DFT (HSE06) predicts that FeGa2O4 (space group #74) (start: HSE06) has a HSE06 band gap before the G0W0 quasiparticle correction of 1.13 eV. r2SCAN+D4 predicts that alpha-titanium nitride bromide has a modulus of rigidity (G) of 32 GPa and a modulus of elasticity in tension of 78 GPa. r2SCAN, from the optical spectrum predicts that CaAcZn2 (space group #225) has a Drude plasma frequency of 4.69 eV. r2SCAN predicts that BiU2N2 (space group I4/mmm) has a volume per atom of 19.5 Å³ per atom. Experimentally, it has a volume of 19.37 Å³/atom (diffraction). a fit to the RPA's screening (on r2SCAN's bands) gives InGeS3 (space group #162) an inverse screening length of 1.26 Å⁻¹. r2SCAN predicts that Sc2TaC2 (space group #164) has a heat of formation of -0.77 eV atom⁻¹. r2SCAN predicts that HfMn3Pd12 (space group #123) (remark: the magnetic order is undecided) has a total magnetic moment per atom of 0.00 μB per atom. HSE06 gives MgHg2ZnSe4 (space group #82) a computed smallest direct gap of 1.35 eV and a computed band gap including spin-orbit coupling of 1.24 eV. r2SCAN predicts that the (20-21) surface of Ta2V3Si (space group P63/mmc) has a surface energy γ of 2.75 J/m^2. r2SCAN+U predicts that Ni2Mn3O8 (space group C2/m) has a stabilisation energy of spiral magnetic order with respect to the lowest-energy collinear order of 0.0 meV per magnetic atom, a magnitude of the spin-spiral wave vector q of 0 ° per nm, a spin-spiral turn angle between the closest neighbors that turn, measured from collinear alignment of 0.00 ° and a share of the cost of twisting the spins removed by exchange frustration of 10 %. PBEsol gives Sc4Zn (space group #139) a bulk elastic modulus of 60 GPa. r2SCAN predicts that CoGa2S4 (cobalt thiogallate) (space group #82) has a mass density of 3.75 g/cc, a decomposition energy ΔEd (compound minus competing phases) of -17 meV/atom and an E_coh of 3.92 eV atom⁻¹. phonons alone in r2SCAN, at 300 K gives Pd7B3 (space group P63mc) an electron MFP at 300 K (r²SCAN, incl. SOC correction if any) of 5.7 nm and a phonon-limited electrical resistivity at 300 K of 37.51 μΩ-cm. r2SCAN+rVV10 gives wurtzite InAs (space group P63mc) a heat of formation of -0.35 eV atom⁻¹. Experiment gives InAs (F-43m) a formation enthalpy of -13.5 kcal/mol (298 K). r2SCAN predicts that ScSbS3 (space group #62) has a mass density of 3.69 g/cc, a decomposition energy ΔEd (compound minus competing phases) of 1 meV/atom and an E_coh of 4.34 eV atom⁻¹. Boltzmann equation in r2SCAN+rVV10, with Be's mass set to 65.4 predicts that Zn3BeTe4 (space group #121) (temperature: 300, mass of: Be, mass: 65.4) has a share of κ_lat due to interband phonon tunnelling at 300 K (r2SCAN, Boltzmann equation, mass substitution on one element) of 0.85 %, a four-phonon contribution to the total scattering rate of heat-carrying phonons at 300 K with one element's mass modified (BTE, r2SCAN) of 14.8 %, a phonon MFP at 50% κL accumulation at 300 K from the r2SCAN BTE with the atomic mass of one element modified of 260.4 nm, an a-axis lattice thermal conductivity κ_lat at 300 K with mass substitution on one element (r2SCAN, phonon BTE) of 16.05 W/m·K, a κL along b at 300 K (r2SCAN, phonon BTE, modified mass for one element) of 16.05 W/m·K and a lattice thermal conductivity along the c axis at 300 K (BTE, r2SCAN, one element's mass modified) of 15.19 W/m·K.